Simulation summary

* TaNbSe2S2I4, sheet, +3% uniaxial strain in its plane, at right angles to a shortest lattice vector, other dimensions held: HSE06@PBE calculated band gap 2.18 eV
* Sn<sub>7</sub>C [P-43m], -3% biaxial strain parallel to (001): PBE volume 30.2 Å³/atom
* intermetallic HoFe2Sn2 [No. 139]: PET-OMat-S (machine-learned potential) volume 20.3 Å³/atom
* Hg4Cr2As3I3 [Pm], spins ferromagnetic: SCAN (remark: doubtful: it includes the strain energy of another functional's geometry) formation energy -0.16 eV/atom
* HfZr<sub>3</sub>O<sub>8</sub> [Amm2], +1% biaxial strain parallel to (010): HSE06@PBE calculated band gap 6.15 eV
* Ag5In3Sn4 [Pmm2]: PBEsol density 8.735 g/cm³, mean distance to the nearest neighbour 3.006 Å, lattice constant a 4.390 Å, lattice constant b 4.430 Å, lattice constant c 13.28 Å, mean distance from the Sn site to its first shell of neighbours 3.117 Å
* Ba2RuSnO6 (barium ruthenium tin oxide) [No. 225]: SevenNet-0 (machine-learned potential) lowest optical phonon at the zone centre (negative if imaginary) 36.06 cm⁻¹
* In7P4As3 [Cm]: PBEsol lattice constant a 18.34 Å, lattice constant b 4.216 Å, lattice constant c 10.31 Å, density 5.174 g/cm³, mean distance to the nearest neighbour 2.561 Å, β of the conventional cell 111.9 °
* Ge<sub>3</sub>Sn [P-4m2]: r2SCAN formation energy 0.05 eV/atom
* gallium phosphide [R-3m]: PBEsol hole mass (harmonic mean over directions) 0.218 m_e [expt.: GaP (sphalerite, F-43m): hole mass 0.67 m_e]
* hexagonal close-packed rhenium, +3% biaxial strain parallel to (11-20): EAM (force field) (remark: without LO-TO splitting) highest zone-center phonon 230 cm-1
* cubic hafnium oxide [Fm-3m], under 4 GPa pressure: PBEsol volume 10.4 Å³/atom [expt.: HfO2 (Fm-3m) at ambient pressure: volume 11.15 Å³/atom (diffraction)]
* CdPtBr<sub>6</sub> [R-3m]: PBE+D3(BJ) hole mass (harmonic mean over directions) 2.237 m_e
* Li<sub>2</sub>Ca<sub>2</sub>Mg<sub>2</sub>O<sub>5</sub> [P-3m1]: PBE+D3 calculated band gap 4.19 eV
* ScNbAs2 [P-6m2]: PBEsol bulk modulus 124 GPa
* manganese metagermanate [R3c], -3.6% biaxial strain parallel to (0001): MACE-MPA-0 (machine-learned potential) volume 10.2 Å³/atom [expt.: unstrained MnGeO3 (Pbca): volume 12.20 Å³/atom (diffraction)]